First-principles data

LaMnNi₄ [Cmmm] / r2SCAN / ΔEf: -0.3 eV atom⁻¹ [experimental value: LaMnNi4 (P6/mmm): formation enthalpy -32 kcal/mol (298 K, aluminum solution calorimetry)]
WO(PO₄) [Pna2₁] / r2SCAN+U / calculated band gap: 1.0 eV
CsHgF3 [P4/mmm] / HSE06 / calculated direct band gap: 5.20 eV
Mn₂Th₄Sb₃N₄ [I4/mmm] / r2SCAN / minimum plasma frequency over all directions: 0.12 eV / maximum plasma frequency over all directions: 3.15 eV / RMS Fermi velocity vF,rms: 5.91 10⁵ m/s / ρλ: 48.2 10⁻¹⁶ Ω m² / ρλ figure of merit along the optimum axis: 32.2 10⁻¹⁶ Ω m² / transport spin polarization (negative if minority spins dominate): 0.0 %
AgF2 [I4/mcm] / HSE06 / mean atomic volume: 15 Å^3/atom [experimental value: AgF2 (Pbca): volume 13.80 Å³/atom (diffraction)]
NaSi₂O₄(OH) [P1] / DD-r2SCANH / calculated band gap: 9.5 eV
Na5LiBiAs [P4/nmm] / r2SCAN+rVV10 / ΔEf: -0.5 eV atom⁻¹
CsVBr₃ [P6₃/mmc] / HSE06 / calculated band gap: 4.1 eV